First-principles data

crystal & symmetry & system & method & volume [Å³ per atom] & measured \\
\hline
GePbO₂ & P4mm, #99 & - & vdW-DF-cx & 16 & - \\
ZrAl₂Ge & Pmm2, #25 & - & GGA-PBE & 18 & - \\
L12 PtNi₃ & - & - & EAM (force field) & 11 & - \\
In₃AlN₄ & Pm, #6 & -1.5% (001) biaxial strain & GGA-PBEsol & 14 & - \\
PbSnNb2O6 & P4/mmm & +2.4% biaxial strain in the (100) plane & MACE-MPA-0 (machine-learned potential) & 14 & - \\
CaAu₅ & F4̄3m, #216 & -1% (111) biaxial strain & GGA-PBEsol & 19 & - \\
14H-silicon carbide & - & +1.6% (0001) biaxial strain & GFN1-xTB (tight binding) & 12 & unstrained SiC (P3m1): volume = 10.35 Å³/atom (diffraction) \\
Sr₂NiTeO₆ & P4/mbm, #127 & - & GGA-PBE & 13 & Sr2NiTeO6 (C2/m): volume = 12.34 Å³/atom (diffraction) \\
RuRh & C2, #5 & +0.5% (010) biaxial strain & r²SCAN & 14 & - \\
IrAuRuAl & Pmmm, #47 & pressurized to 9 GPa & MACE-MPA-0 (machine-learned potential) & 14 & - \\
Cd4Se3S & Pm-3m & - & MACE-MPA-0 (machine-learned potential) & 23 & - \\
Sb (antimony) & P4/mmm, #123 & - & GGA-PBE & 30 & Sb (R-3m): volume = 30.20 Å³/atom (diffraction) \\
ScAlO₃ (scandium aluminate) & C2/m, #12 & - & GGA-PBE & 11 & ScAlO3 (Pnma): volume = 9.30 Å³/atom (diffraction) \\
Ga₅PSb₄ & R3m, #160 & - & GGA-PBE & 28 & - \\
Cu₂ClI & P3m1, #156 & - & GFN1-xTB (tight binding) & 25 & - \\
HgBr₂ (mercuric bromide) & P4₂/nmc, #137 & -1% (001) biaxial strain & LDA & 31 & unstrained HgBr2 (Cmc21): volume = 32.73 Å³/atom (diffraction) \\